zavaritskite (bismuth oxyfluoride) / DFT-r2SCAN / volume: 15 Å³/atom [expt.: volume = 14.57 Å³/atom (diffraction)]
CsBaP (F-43m) / DFT-r2SCAN / magnetic moment: 0.0 μB/atom
Ca4YO5 (I4/m) / DFT-r2SCAN / shear modulus: 86 GPa / Young's modulus: 209 GPa
Cs2NiO4 (Pnma) / r2SCAN+U / volume: 21 Å³/atom